DFT results

PET-MAD-S 1.6 (machine-learned potential) run on KPt2P2 (I4/mmm, tetragonal) (remark: without LO-TO splitting) finished: highest Γ-point phonon frequency = 311 cm-1
HSE06 run on Nb4AsP3 (Pmm2, orthorhombic), -4.5% isotropic strain within the (001) plane (remark: without LO-TO splitting) finished: highest Γ-point phonon frequency = 422 cm-1
SevenNet-l3i5 (machine-learned potential) run on WAg2Cu (P4/mmm, tetragonal) (remark: without LO-TO splitting) finished: highest Γ-point phonon frequency = 228 cm-1
r2SCAN run on HfZrMoCo (P4mm), on the lattice of HfZrMoRh (remark: without LO-TO splitting) finished: highest Γ-point phonon frequency = 205 cm-1
PBEsol run on MgPt2Ni (Cmmm, orthorhombic), under +4.5% shear between [010] and [100] (remark: without LO-TO splitting) finished: highest Γ-point phonon frequency = 355 cm-1
PBEsol run on CuGe2Bi3 (Imm2, orthorhombic) (remark: without LO-TO splitting) finished: highest Γ-point phonon frequency = 202 cm-1
PBEsol run on SrB2HfO6 (R-3c), on the lattice of BaB2HfO6 (remark: without LO-TO splitting) finished: highest Γ-point phonon frequency = 1196 cm-1
PBEsol run on yttrium sesquisulfide (Fddd, orthorhombic) (remark: without LO-TO splitting) finished: highest Γ-point phonon frequency = 327 cm-1
HSE06+D3 run on alpha-tungsten(VI) chloride (remark: without LO-TO splitting) finished: highest Γ-point phonon frequency = 418 cm-1; vs observed: highest zone-centre phonon 409 cm⁻¹ (powder, 295 K, FT-Raman)
PBEsol run on Al5N4Sb (R3m, rhombohedral) (remark: without LO-TO splitting) finished: highest Γ-point phonon frequency = 807 cm-1
r2SCAN run on CdHg2Te3 (P3m1) (remark: without LO-TO splitting) finished: highest Γ-point phonon frequency = 144 cm-1
rVV10 run on MgAt2 (P42/nmc, tetragonal) (remark: without LO-TO splitting) finished: highest Γ-point phonon frequency = 291 cm-1
LDA run on copper(II) oxide (P42/mmc, tetragonal), uniaxially strained by -0.8% along [100] (remark: without LO-TO splitting) finished: highest Γ-point phonon frequency = 556 cm-1; vs observed: unstrained CuO (monoclinic (tenorite), C2/c): highest zone-centre phonon 625 cm⁻¹ (powder, 300 K, Raman spectroscopy)
r2SCAN run on Ba2RuRhSn2 (P-4m2, tetragonal) (remark: without LO-TO splitting) finished: highest Γ-point phonon frequency = 205 cm-1
HSE06 run on MnZnSn (P4/nmm, tetragonal), in the MnZnGe lattice (remark: without LO-TO splitting) finished: highest Γ-point phonon frequency = 253 cm-1
rVV10 run on CoFCl (P21/m) (remark: without LO-TO splitting) finished: highest Γ-point phonon frequency = 351 cm-1